## Co8Ca3Sb4 in Fm-3m
GGA-PBE results
largest single-site spin moment (m_max): 1.110 μB

## Au4CeSi2 in Cmmm
r²SCAN results
largest single-site spin moment (m_max): 0.954 μB

## In4Co2Sc5 in Pbam
GGA-PBE results
largest single-site spin moment (m_max): 0.000 μB

## MnTiCaSrO6 in Pmmm, (001) biaxial strain, ε = -1.5%
RPBE results
largest single-site spin moment (m_max): 2.580 μB

## Fe2Rb2CsF7 in I4/mmm
r²SCAN results
largest single-site spin moment (m_max): 3.680 μB

## SrMnBi2 in I-4m2
PW91 results
largest single-site spin moment (m_max): 3.810 μB
observed: SrMnBi2 (I4/mmm): ordered moment = 3.75 μB (for Mn, at 10 K, by neutron diffraction, on a single crystal)

## NiAgCs2F6 in R-3m
r²SCAN results
largest single-site spin moment (m_max): 1.850 μB

## FeCo2Ga in Cmmm, +3% biaxial strain in the (001) plane, other dimensions held
GGA-PBEsol results
largest single-site spin moment (m_max): 2.793 μB
strain-induced change in total energy: 25.81 meV atom⁻¹
mean in-plane stress σ_∥ (positive = tensile): 11.83 GPa

## CoTiGe in P-62m, +1.5% biaxial (0001) strain at constant perpendicular cell length
GGA-PBE results
largest single-site spin moment (m_max): 0.333 μB
strain-induced change in total energy: 6.339 meV atom⁻¹
mean in-plane stress σ_∥ (positive = tensile): 4.944 GPa

## VTiO4 in Pmc2_1
HSEsol results
largest single-site spin moment (m_max): 0.770 μB

## MnKSb in P4/nmm
DFT-LDA results
largest single-site spin moment (m_max): 3.520 μB
observed: ordered moment = 4.1 μB (powder, for Mn, 11 K, neutron diffraction)

## NiSeO3 in Pnma
r²SCAN results
largest single-site spin moment (m_max): 1.670 μB
observed: ordered moment = 2.11 μB (for Ni, 2.3 K, neutron powder diffraction)

## VNaKF6 in F-43m
HSE results
largest single-site spin moment (m_max): 1.008 μB

## MnO in R-3m
DFT-LDA results
largest single-site spin moment (m_max): 4.184 μB
observed: ordered moment = 4.7 μB (NaCl type, rhombohedrally distorted, for Mn)

## VCl2 in C2/m
r²SCAN0 results
largest single-site spin moment (m_max): 2.509 μB

## RhCoBa3O6 in C2/c
r²SCAN results
largest single-site spin moment (m_max): 2.760 μB